r2SCAN+rVV10 predicts that monoclinic WSn8Cd7Cu16Te16S16 (Cm) has a bulk modulus of 57 GPa.

r2SCAN+rVV10 gives ScTaGe (I4/mmm) a bulk modulus of 127 GPa.

r2SCAN meta-GGA gives K2VS2F (P-3m1) a bulk modulus of 50 GPa.

r2SCAN meta-GGA predicts that orthorhombic Ni5Si (Cmmm) has a bulk modulus of 231 GPa.

r2SCAN meta-GGA gives Bi5Al2O12 (C2/m) a bulk modulus of 131 GPa.

r2SCAN meta-GGA gives hexagonal CuLaSi (P6_3/mmc) a bulk modulus of 87 GPa.

r2SCAN meta-GGA predicts that Hf3Os3GeAs2 (P-62m) has a bulk modulus of 230 GPa.

r2SCAN meta-GGA gives tetragonal AlRu4Si3 (I4/mmm) a bulk modulus of 269 GPa.

r2SCAN meta-GGA predicts that triclinic Ru3NiBa12O28 (P1) has a bulk modulus of 69 GPa.

r2SCAN meta-GGA gives HfCoAs (P4/nmm) a bulk modulus of 176 GPa.

r2SCAN meta-GGA gives tetragonal BiPd8 (I4/mmm) a bulk modulus of 166 GPa.

r2SCAN meta-GGA predicts that pyrochlore Zr2Tb2O7 has a bulk modulus of 181 GPa.

r2SCAN meta-GGA gives cubic VIn31N32 (Pm-3m) a bulk modulus of 187 GPa.

r2SCAN meta-GGA predicts that orthorhombic AlCo3Si5 (Imm2) has a bulk modulus of 181 GPa.

r2SCAN meta-GGA predicts that monoclinic FeCaBaN2 (C2/m) has a bulk modulus of 57 GPa.

In experiments on ZrN (cubic rocksalt, Fm-3m), the bulk modulus is 249 GPa. r2SCAN meta-GGA gives hexagonal zirconium nitride (P6_3/mmc) a bulk modulus of 254 GPa.

r2SCAN+rVV10 gives Ba3Sn2As4 (P21/c) a bulk modulus of 40 GPa.

r2SCAN meta-GGA gives Nd2ZnSi3 (Imm2) a bulk modulus of 90 GPa.

r2SCAN meta-GGA predicts that monoclinic IrRb4O4 (C2/m) has a bulk modulus of 31 GPa.

r2SCAN+rVV10 gives RhCd8Sn7Sb8As8 (P1) a bulk modulus of 51 GPa.

r2SCAN meta-GGA gives filled beta-Mn-type Re2Mo3C a bulk modulus of 327 GPa.

r2SCAN+rVV10 gives tetragonal GaLaSi (I4_1md) a bulk modulus of 83 GPa.

r2SCAN meta-GGA gives tetragonal Rh23FeNb8 (P4/mmm) a bulk modulus of 267 GPa.

When LuVO4 (I41/amd) is measured, the bulk modulus is 147 GPa (powder, high-pressure X-ray diffraction in methanol-ethanol). r2SCAN meta-GGA gives scheelite-type lutetium orthovanadate (I4_1/a) a bulk modulus of 166 GPa.